DFT results

LaCu3Cr4O12 [Im-3] | r²SCAN+U | V/N 9.8 Å³ per atom
V2SiO5 [No. 70] | r²SCAN+U | V/N 11.2 Å³ per atom
potassium stannate (K2SnO3) [No. 62] | r2SCAN | V/N 17.4 Å³ per atom; vs expt.: volume 17.66 Å³/atom (diffraction)
AgIn3As2Se2 [No. 115] | r2SCAN | V/N 28.3 Å³ per atom
YRu4Sn6 [No. 121] | r2SCAN | V/N 21.0 Å³ per atom
Nb8Fe [No. 139] | r2SCAN | V/N 17.3 Å³ per atom
Sr3Fe2O5 [Immm] | r2SCAN | V/N 14.4 Å³ per atom
Cu3AsSe2S2 [No. 5] | B3LYP | V/N 21.1 Å³ per atom